Calculated properties

According to PBE0@PBE, a neutral S-on-Cd antisite (next to 4 S) in ordered CdS₀.₅Se₀.₅ in P3m1, #156 (supercell of 32 atoms) has a calculated widest gap near the Fermi level of 2.274 eV and a calculated gap between filled and empty levels of 2.274 eV.

At the N12 level, a neutral O-site vacancy (site 3 of 3) in double perovskite NaLa₂IrO₆ (supercell of 40 atoms) (remark: doubtful: the moment doesn't fit the electron count, so bands are partly filled on this k-mesh) shows a calculated widest gap near the Fermi level of 1.436 eV and a calculated gap between filled and empty levels of 0.000 eV.

At the PET-OMat-S (machine-learned potential) level, the Ti₆IrCo(100) surface in I4/mmm, #139 (10.6 Å thick) shows a surface energy of 1.66 J/m2.

At the HSE06 level, a neutral Sn-on-La antisite (next to 1 P, 2 Sn and 3 Te) in La₄SnPTe₂ in P2/m, #10 (32-site supercell, all Δμ = 0 relative to the elemental phases) (remark: doubtful: it includes the strain energy of another functional's geometry) shows a defect formation energy of 2.97 eV.

At the r²SCAN level, Be₁₂Nb₁₇V in P4/m, #83 shows a density of states within about 0.4 eV of the Fermi level of 0.913 states/eV per atom.

According to r²SCAN, the BaSrZnP₂(010) surface in Cmc2₁, #36 (8.3 Å thick) has a calculated smallest direct gap of 0.932 eV.

According to HSE06, the (100) surface of PtNi4Cu4 in I4/mmm (7.6 Å film) (remark: doubtful: it includes the strain energy of another functional's geometry) has a surface energy of 0.79 J/m2.

At the LAK level, SiO₂ in P6₃22, #182 shows a calculated widest gap near the Fermi level of 5.742 eV and a calculated gap between filled and empty levels of 5.742 eV. When SiO2 (phase not stated) is measured, the band gap is 9.0 eV (indirect).

At the vdW-DF3-opt2 level, a sheet of AsP in R-3m (1 layer) shows a calculated band gap of 1.86 eV. As measured, bulk AsP (alloy, Cmce) has a band gap of 0.23 eV (FTIR absorption).

At the PET-OMat-S (machine-learned potential) level, Sn replacing Pd in 1T-PdSe₂ (1 out of 9) (remark: doubtful: it includes the strain energy of another functional's geometry) shows a substitution energy of 0.13 eV.

According to MACE-MPA-0+D3(BJ) (machine-learned potential), Te replacing Ti in tetragonal SrTiO₃ (1 out of 8) has a substitution energy of 7.26 eV.

According to HSE06, Bi substituting for Nb (7-fold site) in Nb5Se4 in I4/m (1 in 15) has a density of states within about 0.4 eV of the Fermi level of 0.402 states/eV per atom.

At the r2SCAN+rVV10 level, C15 TaCr₂ shows a density of states within about 0.4 eV of the Fermi level of 0.964 states/eV per atom.

At the HISS level, the Y₂Hf₂Ir₃(10-11) surface in R-3m, #166 (11.7 Å thick) (remark: doubtful: it includes the strain energy of another functional's geometry) shows a surface energy of 2.12 J/m2.

At the HSEsol level, a slab cut parallel to the (010) plane of ScAsTe (approximately 8 Å thick, indexed in the ordered unit cell, with P on the outermost As sites) shows a calculated smallest direct gap of 0.421 eV.

According to mBEEF, Cl replacing O (next to 1 Hf and 2 Nb) in HfNb₂VO₈ in Cmmm, #65 (1 out of 16) has a density of states within about 0.4 eV of the Fermi level of 0.206 states/eV per atom, a spin polarisation near the Fermi level of 93.50 %, a net spin moment of the cell of 5 μB and a largest spin moment on one atom of 2.224 μB.